| Formula | Space group | Case | Theory | Remark | Result | measured |
|---|---|---|---|---|---|---|
| SrCa₃Hf₄O₁₂ | Pm | vacancy on the O sublattice (V_O), on the 1b lattice site at 0.09, 0.5, 0.49 | r²SCAN with HSE06 band edges | further charges may be stable | unpaired electron number in the q = +2 state 0.00; unpaired electron number in the q = +1 state 1; unpaired electron number in the q = 0 state 0.00 | - |
| Ba₂IrO₅ | Pnma | - | r²SCAN | - | formation energy from the elements -2.07 eV/atom | - |
| tetragonal BaTiO₃ | P4mm | self-localized electron | r²SCAN | By its imaginary polar vibration the perfect crystal would distort at 0 K, and these numbers are for the undistorted form; no self-trapped carrier was found | stabilisation energy of the self-trapped state 0.00 eV | - |
| Ti | P6/mmm | neutral Ti vacancy, site 2d at 1/3 2/3 0.5, Ti-rich | r²SCAN | - | E_f (unrelaxed) 2.36 eV; ΔM_net 0.7 Bohr magnetons | - |
| Ni3Si0.5Ga0.5 | Pm-3m | random alloy | r²SCAN | - | V/N 10.7 Å^3/atom | - |
| SrC₂O₂N₂ | R3c | F atom occupying an O lattice site (F_O), 18b site (0.17, 0.42, 0.54), in equilibrium with the compound's decomposition products | r²SCAN with HSE06 band edges | further charges may be stable | E_form at the VBM (q = +1) -0.35 eV; E_form at the VBM (q = 0) 2.84 eV; E_form at the VBM (q = -1) 5.77 eV | - |
| Ca4(CN2)N2 | Pnma | interstitial N | r²SCAN with HSE06 band edges | - | unpaired electron number in the q = +2 state 1; unpaired electron number in the q = +1 state 2; unpaired electron number in the q = 0 state 1; unpaired electron number in the q = -1 state 0.00; unpaired electron number in the q = -3 state 0.00 | - |
| BaSrAg₂Te₂F₂ | P4mm | vacancy on the Te sublattice (V_Te), 1a (0, 0, 0.81) | r²SCAN with HSE06 band edges | further charges may be stable | unpaired electron number in the q = +2 state 0.00; unpaired electron number in the q = 0 state 0.00; unpaired electron number in the q = -1 state 1; unpaired electron number in the q = -2 state 0.00 | - |
| YSc | Pmma | (100) surface, ending in YSc over YSc | r²SCAN | - | surface energy σ 1.11 J m⁻² | - |
| Ti₂Ir | I4/mmm | (001) slab, top layer Ti, then Ir | r²SCAN | - | scalar surface stress ½ Tr f (positive if tensile) 2.0 N/m | - |
| AlPO4·2H2O | P21/c | (001) surface, ending in half a plane of H over O, H, O, O, PH, AlO, O, H, O and OH | r²SCAN | - | perpendicular relaxation of the outermost hydrogen atoms away from the slab's central plane -0.09 Å | - |
| antifluorite Mg₂Ge | Fm-3m | Ga atom occupying a Ge lattice site (Ga_Ge) | HSE | - | transition level ε(0/-) measured from the VBM 0.02 eV; transition level ε(0/-) measured down from the CBM 0.49 eV | - |
| RhGe | Pnma | (011) slab, top layer Ge, then Rh | r²SCAN | - | work function φ 4.57 eV | - |
| InTe | R3m | - | r²SCAN+rVV10 with HSE06 band edges | - | p-type limit of EF − EV -0.97 eV | - |
| Ag₃P₁₁ | Cm | vacancy on the P sublattice (V_P), 4b position, fractional coordinates 0.33, 0.28, 0.27, optimal growth conditions for forming the defect | r²SCAN with HSE06 band edges | further charges may be stable | defect formation energy E^f for a mid-gap Fermi level 1.43 eV | - |
| Zr2Fe3Ge | P63/mmc | (10-12) surface, ending in Zr over 2 Fe, Zr and Fe | r²SCAN | - | work function φ 3.41 eV | - |
| Ba₃SrO₄ | Cmmm | (201) slab, top layer Ba₃SrO₄, then Ba₃SrO₄ | r²SCAN | - | perpendicular relaxation of the outermost barium atoms away from the slab's central plane 0.03 Å; perpendicular relaxation of the outermost strontium atoms away from the slab's central plane -0.19 Å | - |
| Ca4TiN4 | P-1 | - | r²SCAN | - | V/N 15.7 Å^3/atom | volume = 15.77 Å³/atom (diffraction) |
| cubic InAs | F-43m | Hf atom occupying an In lattice site (Hf_In) | HSE | further charges may be stable | transition level ε(+/0) measured from the VBM 0.43 eV; transition level ε(+/0) measured down from the CBM 0.00 eV | - |
| wurtzite ZnO | P63mc | N on O's site next to Na on Zn's site | r²SCAN | the host may rearrange around N_O(+3); a level of Na_Zn may be missing | binding energy Eb (energy released on pairing) for N_O••• + Na_Zn′ → (N_O–Na_Zn)•• 1.98 eV | - |
| zinc-blende GaAs | F-43m | Cu on Ga's site, in the growth that favours it most | r²SCAN with HSE06 band edges | further charges may be stable | E_form at the VBM (q = 0) 1.33 eV; E_form at the VBM (q = -1) 1.53 eV; E_form at the VBM (q = -2) 2.09 eV | - |
| HoAl₃(BO₃)₄ | R32 | N atom occupying an O lattice site (N_O), 9e site (0.59, 0, 0.5) | r²SCAN with HSE06 band edges | further charges may be stable | ZPL position for electron capture by a center of charge 0 4.63 eV; structural relaxation energy after a defect of charge 0 captures an electron 1.46 eV; average vibrational quantum for electron capture by a centre of charge 0 96 meV; classical barrier height Eb for radiationless electron capture at defect charge 0 1.72 eV; Eem (radiative e⁻ capture, initial charge 0) 3.17 eV; luminescence band width at room temperature for capture of an electron by the defect with charge 0 0.90 eV | - |
| ZnSe2O5 | Pbcn | C on O's site, site 4c at 0 0.43 0.25 | r²SCAN with HSE06 band edges | further charges may be stable | transition level ε(+/0) measured from the VBM 2.30 eV; transition level ε(+/0) measured down from the CBM 2.11 eV; transition level ε(0/2-) measured from the VBM 2.35 eV; transition level ε(0/2-) measured down from the CBM 2.05 eV | - |
| Sr2InTaO6 | C2/m | Ta vacancy, in the growth that favours it most | r²SCAN with HSE06 band edges | further charges may be stable | E_form at the VBM (q = +3) 2.85 eV; E_form at the VBM (q = +2) 4.04 eV; E_form at the VBM (q = +1) 5.60 eV; E_form at the VBM (q = 0) 7.21 eV; E_form at the VBM (q = -1) 8.74 eV; E_form at the VBM (q = -2) 11.00 eV | - |